First-principles data

## Co2AlSi (Fm-3m, no. 225)
r2SCAN results
density: 6.65 g/cm³
energy above competing phases: -3 meV/atom
cohesive energy: 4.95 eV/atom
states at Fermi level: 0.25 per eV per atom

## Ti2AuBe2 (P4/mbm, no. 127), (211) facet
r2SCAN results
work function: 4.18 eV

## HgPb3 (P4/mmm, no. 123), (111) facet
r2SCAN results
work function: 4.00 eV

## Hf2Mn12P7 (P-6)
r2SCAN results
energy of the cheapest swap of two unlike atoms: 0.96 eV

## Y2Rh3Al (R-3m, no. 166)
r2SCAN+rVV10 results
theoretical band gap: 0.00 eV

## In2HfO5 (Pnma, no. 62), (011) facet
r2SCAN results
surface energy: 1.02 J/m2

## fcc lithium metal, (111) facet
r2SCAN results
surface energy: 0.51 J/m2

## Sb3Se2 (R-3m, no. 166)
r2SCAN+rVV10 results
formation energy: -0.12 eV/atom

## magnesium orthogermanate (Fd-3m, no. 227)
HSE06 results
magnetic moment: 0.00 μB/atom

## Hf5Sb9 (P4/n, no. 85)
r2SCAN results
density: 9.76 g/cm³
energy above competing phases: -6 meV/atom
cohesive energy: 4.41 eV/atom
states at Fermi level: 0.36 per eV per atom

## HgPt2Se3 (P-3m1)
r2SCAN+rVV10 results
volume: 21.0 Å³/atom
observed: HgPt2Se3 (C2/m): volume 23.82 Å³/atom (diffraction)

## chalcopyrite magnesium germanium arsenide, (110) facet, atoms: as cut
band alignment in G0W0 (on r2SCAN's bands) results
ionisation energy by G0W0: 5.60 eV
electron affinity by G0W0: 4.00 eV

## Cu2CdGeTeS3 (Cm, no. 8), (111) facet
r2SCAN+rVV10 results
surface energy: 0.58 J/m2

## Ca3Al2As4 (C2/c), (201) surface
r2SCAN+rVV10 results
remark: may be polar
surface energy: 0.89 J/m2

## zincblende cadmium telluride (F-43m, no. 216)
an optimally tuned hybrid with spin-orbit coupling results
theoretical band gap: 1.60 eV
observed: band gap 1.44 eV

## Ta6Ga5 (P63/mmc, no. 194)
r2SCAN results
shear modulus: 93 GPa
Young's modulus: 237 GPa

## Y7Zr8OsN16 (P-1, no. 2)
r2SCAN results
magnetic moment: 0.00 μB/atom

## half-Heusler LiInSn
r2SCAN results
volume: 25.2 Å³/atom
observed: volume 24.80 Å³/atom (diffraction)

## Hf4CoAg (P4/mmm, no. 123)
PBEsol results
formation energy: -0.19 eV/atom

## Ba3La8BiF32 (P1, no. 1)
PBE0 results
volume: 14.8 Å³/atom

## SrCa3O4 (R-3m, no. 166)
r2SCAN results
theoretical band gap: 3.98 eV

## Y11Ni4Zn9 (Cmmm, no. 65)
r2SCAN results
shear modulus: 25 GPa
Young's modulus: 67 GPa

## LiBeAs (P4/nmm, no. 129)
r2SCAN results
volume: 14.5 Å³/atom
observed: volume 14.57 Å³/atom (diffraction)

## tricadmium silicate (P4/nmm, no. 129)
r2SCAN+rVV10 results
density: 6.41 g/cm³
energy above competing phases: 4 meV/atom
cohesive energy: 4.47 eV/atom